DFT results

orthorhombic magnesium silicon phosphide (MgSiP₂) (No. 33) | DFT-PBEsol | E_f: -0.41 eV atom⁻¹
W7Ta (P-4m2) | rVV10 | E_f: 0.07 eV atom⁻¹
MnP-type iron monophosphide, (001) in-plane biaxial strain of -1.5% | DFT-PBE | mean atomic volume: 11.1 Å3/atom [measured: unstrained FeP (Pnma): volume = 11.80 Å³/atom (diffraction)]
tetragonal Bi₂TiAlO₆ (No. 123) | DFT-PBE | E_f: -1.99 eV atom⁻¹